First-principles data

As measured, YTe (Fm-3m) has a bulk modulus of 67 GPa (powder, high-pressure energy-dispersive XRD). PBEsol predicts that B1 YTe has a K0 of 69 GPa.
r2SCAN gives the (001) surface of GdAlO3 perovskite in Pnma a surface energy of 1.8 J m⁻².
r2SCAN predicts that RuV2Ge in F-43m has a density of 8.42 g/cm³, an energy above the lowest-energy combination of other phases of 79 meV/atom, an energy of cohesion of 5.24 eV per atom and a N(EF) of 0.60 per eV per atom.
r2SCAN gives the (10-1) surface plane of SnGaInO5 in P2/m a surface energy of 1.0 J m⁻².
LDA predicts that the (310) surface plane of Bi3In5 in I4/mcm has a surface energy of 0.5 J m⁻².
r²SCAN+rVV10 predicts that the (0001) surface plane of Bi3SbTe6 in R-3m has a surface energy of 0.2 J m⁻².
In experiments on Ta2C (P-3m1), the volume is 13.77 Å³/atom (293 K, diffraction). r2SCAN predicts that alpha-Ta2C in P-3m1 has a volume of 14 Å3/atom.
rev-vdW-DF2 predicts that Cu4KAs2 in R-3m has a density of 5.86 g/cm³, an energy above the lowest-energy combination of other phases of -10 meV/atom and a N(EF) of 0.30 per eV per atom.
Boltzmann equation in r²SCAN+rVV10 predicts that Cd2MgSe3 in Imm2 has a Wigner coherence term as a fraction of the total lattice thermal conductivity at room temperature (r2SCAN, Boltzmann transport) of 1.65 %, a lattice thermal conductivity anisotropy ratio κ_max/κ_min at room temperature (BTE, r2SCAN) of 1.33, a lattice contribution to the thermal conductivity along the least conducting axis at room temperature, calculated by solving the BTE with the r²SCAN functional of 4.21 W/mK, a r2SCAN BTE mode-averaged phonon linewidth normalized by frequency at room temperature of 1.76 %, a Tr(κL)/3 at room temperature from DFT (r2SCAN) and the Boltzmann transport equation of 4.91 W/mK and an average lattice thermal conductivity at room temperature for a grain size of 20 nm (r2SCAN+rVV10) of 1.39 W/mK.
phonons at Γ and the response to a field (r²SCAN) predicts that AlGaAsP in R3m has a static dielectric constant used in AMSET of 11.1 and an effective polar-mode energy Epo of 47 meV.
an optimally tuned hybrid with spin-orbit coupling predicts that CuZn2InSe4 in I-42m has a calculated Eg of 1.7 eV.
optB86b-vdW gives AlSiCN in Pmn21 a volume of 11 Å3/atom.
AMSET without the carriers' screening of phonons (r²SCAN's bands fitted to HSE06's, with spin-orbit coupling) gives SnZrO4 in Cmmm a Seebeck coefficient calculated with AMSET at 900 K and a hole concentration of 10¹⁹ cm⁻³ of 481 μV/K, a polar optical phonon scattering rate of holes in the pure crystal at 900 K of 813.5 per ps and a POP share of the total hole scattering rate at 900 K (pure crystal) of 99 %.
r²SCAN+rVV10 gives the (100) surface plane of aluminate sodalite Al6Sr4O12Se (remark: perhaps lowered by a distortion) a surface energy of 1.6 J m⁻².
r2SCAN gives BaGe in Cmcm a second-highest principal plasma energy divided by the highest of 0.69, a solar absorptance αs (flat surface) of 60 %, a visible light transmission (VLT) at 10 nm film thickness of 32.7 %, a Q_LSP (−ε′/ε″) at 555 nm of 0.00, a R(555 nm) of 40 % and a variation of reflectance R with polarisation at 555 nm of 18 points.
G0W0@r²SCAN predicts that Bi2Pd3Cs2 in C2/m has a G0W0 quasiparticle lifetime of electrons 2 eV above the Fermi level of 8.1 fs, an inelastic mean free path (IMFP) of 2 eV electrons from G₀W₀ of 3.2 nm, an inelastic mean free path (IMFP) of 5 eV electrons from G₀W₀ of 0.9 nm, a quasihole lifetime at 2 eV from one-shot GW of 3.7 fs and a hole IMFP at 2 eV (G0W0) of 0.5 nm.
Experiment gives BaY2ZnO5 (Pnma) a volume of 13.81 Å³/atom (diffraction). r²SCAN+rVV10 gives BaY2ZnO5 in Pnma a volume of 14 Å3/atom.
Experiment gives Ag2Se (P212121) a band gap of 0.2 eV (polycrystal), a band gap of 0.15 eV and a density of 8.216 g/cm³ (288 K). HSE06 gives Ag2Se in Pnma a calculated lowest direct bandgap of 0.28 eV, a calculated electronic band gap Eg with SOC included of 0.27 eV, a density of 7.88 g/cm³ and an energy above the lowest-energy combination of other phases of 27 meV/atom.
r²SCAN+rVV10 predicts that Bi2Pu in Cmcm has a site magnetic moment (max.) of 5.26 μ_B, a Js of 0.00 T, an abs(P(EF)) of 0.00 % and an energy by which FM order is favored over the best competing order of -51 meV per magnetic atom.
r2SCAN gives scheelite-type YAsO4 in I4_1/a an electronic dielectric constant of 3.69, a frequency of the lowest-lying optic mode at the zone centre of 157 cm⁻¹, a highest zone-centre phonon wavenumber with the longitudinal-optical (LO) correction of 892 cm⁻¹ and an average polar-mode frequency ⟨ω⟩ of 227 cm⁻¹.
In the lab, Nb2AlC (P63/mmc) shows a superconducting temperature of 0.44 K (roughly). anisotropic Eliashberg theory in r²SCAN predicts that Nb2AlC MAX phase in P63/mmc has an anisotropic Migdal–Eliashberg critical temperature Tc calculated with r²SCAN of 0.2 K.
r2SCAN predicts that stannite ZnCu2GeS4 has a formation energy per atom of -0.6 eV per atom.
HSE06 predicts that Al2VO5 in Cmcm has a static dielectric constant of 18.
r²SCAN+rVV10 gives PbZrO4 in P-421m a formation energy per atom of -2.4 eV per atom.